First-principles data

hexagonal lanthanum chloride, -1.6% isotropic strain within the (0001) plane / DFT-PBEsol / ε(0) 9 [measured: unstrained LaCl3 (hexagonal, P63/m): static permittivity = 9.66 (single crystal, along c, 293 K, IR reststrahlen reflection fit)]
MgZn2O3 in I-4m2, +1% isotropic strain within the (100) plane / DFT-PBEsol / ε(0) 8
Sn2GeSiO8 in Cmmm / DFT-PBEsol / ε(0) 13
boron arsenide in F-43m, in the unit cell of BP / DFT (LDA) / ε(0) 10
Hf3SnO8 in P-43m / DFT-PBEsol (remark: doubtful) / ε(0) 34 [measured: Hf3SnO8 (alloy, Pbcn): static permittivity = 13 (dielectric measurement)]
elpasolite CLLC, at 1 GPa / DFT-PBE / ε(0) 11
K2HF in P4/mmm, +3% equibiaxial strain in (110), other strain components zero / DFT-r2SCAN / ε(0) 8
AlB2N3 in Imm2, sheared by +0.75% between the [010] and [001] axes / DFT-PBE / ε(0) 9
KCaCO3F in P-6m2, -3.6% biaxial strain in the (0001) plane, other dimensions held / DFT-PBEsol / ε(0) 7
zinc-blende GaP in F-43m / DFT-PBE / ε(0) 13 [measured: static permittivity = 11.1 (cubic)]
CdZn2Te3 in P3m1, [1-100] axis strained by +2%, remaining dimensions unchanged / DFT-PBE (remark: doubtful) / ε(0) 13
zinc silicon nitride in R3m / DFT-PBE (remark: doubtful) / ε(0) 11
InGaAl2N4 in P-42m / DFT-PBEsol / ε(0) 10
KLaNBr in R3m, +1.6% isotropic strain within the (11-20) plane / DFT-PBEsol / ε(0) 14
InGaAlP3 in P3m1, +2% isotropic strain within the (0001) plane / DFT-PBEsol (remark: doubtful) / ε(0) 13
B1 barium telluride / DFT-PBEsol / ε(0) 13